intermetallic TiCoAl4, (010) slab, ca. 10 Å thick, in the ordered crystal's own setting, outermost Al sites occupied by Si by r²SCAN -> density of states within about 0.2 eV of the Fermi energy 0.592 states/eV per atom
TiTa2AlC2 [P63/mmc], neutral C vacancy, 48-atom cell by GAM -> density of states within about 0.4 eV of the Fermi energy 0.289 states/eV per atom
Li2CaBr4 [C2/m], (110) surface, 12.1 Å film by HSE06 -> surface energy 0.2 J m-2
tetragonal calcium gold germanide (Ca5Au4Ge) [P4/mmm, tetragonal], (110) facet, 5.0-Å-thick slab by r²SCAN (remark: doubtful) -> density of states within about 0.2 eV of the Fermi energy 0.531 states/eV per atom
trigonal intermetallic HfTi3Zn8 [P3m1, trigonal], neutral Ti monovacancy (V_{Ti}) (next to 3 Hf, 1 Ti and 12 Zn), cell size N_atoms = 36 by r²SCAN -> mean outward displacement of first-shell atoms from the defect site 0.001 Å, largest atomic shift in the host crystal 0.065 Å
tetragonal intermetallic V4Fe5Al [P4/mmm, tetragonal] by PBEsol -> transverse wave speed cT in a polycrystalline solid 3.463 km s⁻¹, Debye characteristic temperature from elastic data 513.9 K
CeAgSi2 [Cmcm], (001) surface, 8.3 Å film by vdW-DF2 -> magnetic moment 0.2 μ_B/atom
monoclinic zirconium titanium molybdenum carbide (Zr3TiMoC4) [Cm, monoclinic] by PBEsol+DMFT (remark: doubtful: differences from other cells or methods may come from unequal k-meshes, smearings or other settings) -> ratio of the quasiparticle effective mass to the band mass 1.074
tetragonal BaLaNiRuO6 (100) [I-4, tetragonal], 5.5-Å-thick slab by PBEsol -> ionization potential 4.1 eV
monoclinic sodium gallium iodide (Na4GaI5) [C2/m, monoclinic], (100) facet, 19.7-Å-thick slab by PBEsol -> electron affinity χ 2.2 eV
monoclinic ScVO4 (scandium orthovanadate) [C2/c, monoclinic] by r²SCAN -> computed largest eigenvalue gap in the neighborhood of the Fermi level 2.725 eV, computed occupied-unoccupied gap 2.725 eV [lab value: ScVO4 (I41/amd): optical gap 3.49 eV (77 K, lowest band of the luminescence excitation spectrum)]
tetragonal intermetallic VW3Pd2 [P4mm, tetragonal] by vdW-DF2 (remark: doubtful: it includes the strain energy of another functional's geometry) -> mixing energy relative to V2Pd and W2Pd in the P4/nmm structure 22.57 meV per atom
tetragonal strontium manganese rhodium germanide (SrMnRhGe2) [I-4m2, tetragonal], (100) facet, 8.2-Å-thick slab by PBEsol -> work function φ 3.7 eV
tetragonal intermetallic Ni5Au4 [I4/mmm, tetragonal] by r²SCAN -> spin polarization ratio near the Fermi energy -68.26 %, largest local magnetic moment (spin contribution) 0.627 Bohr magnetons
tetragonal intermetallic La5Al2Sn [I4/mcm, tetragonal], neutral La monovacancy (V_{La}) (14-fold site), cell size N_atoms = 32 by r²SCAN -> mean outward displacement of first-shell atoms from the defect site -0.049 Å, largest atomic shift in the host crystal 0.192 Å
cubic magnesium zinc scandium selenide (MgZnSc4Se8) [F-43m, cubic] by r²SCAN -> ρ_calc 4.384 g/cm^3, avg. NN distance rNN 2.566 Å, lattice parameter a 11.09 Å, average distance from Mg to its 4 nearest neighbors 2.541 Å, average distance from Zn to its 4 nearest neighbors 2.489 Å
orthorhombic Y8P4Te3Se [Imm2, orthorhombic] by r²SCAN -> atomic volume 25 Å^3/atom
Pb2Bi2S5 [P-3m1], sheet, 1 layer by rev-vdW-DF2 -> electron affinity χ 5.4 eV
orthorhombic rhodium platinum germanide (RhPtGe2) [Pmn21, orthorhombic], Co substituting for Rh (Co_{Rh}), on 1 of 8 sublattice sites by PBEsol -> density of states within about 0.4 eV of the Fermi energy 0.252 states/eV per atom
Fe2CoGe [F-43m], Ru substituting for Ge, 1 in 8 by PBEsol (remark: doubtful) -> net μ_spin per cell 42.56 Bohr magnetons
SmTlS2 [R-3m], (11-20) surface, 6.1 Å film by PBEsol -> density of states within about 0.2 eV of the Fermi energy 2.329 states/eV per atom, spin polarization ratio near the Fermi energy 91.12 %, largest local magnetic moment (spin contribution) 5.436 Bohr magnetons
tetragonal intermetallic Zr5AlPb2 [I4/mcm, tetragonal] by BEEF-vdW (remark: doubtful: it includes the strain energy of another functional's geometry) -> formation enthalpy -0.3 eV per atom
orthorhombic hafnium manganese indium sulfide (HfMnInS3) [Cmcm, orthorhombic] by HSE06 (remark: not the ground state) -> density of states within about 0.4 eV of the Fermi energy 0.227 states/eV per atom, spin polarization ratio near the Fermi energy -86.69 %, largest local magnetic moment (spin contribution) 4.144 Bohr magnetons
trigonal intermetallic Y3IrAg2 [P-3m1, trigonal] by r²SCAN -> atomic volume 22 Å^3/atom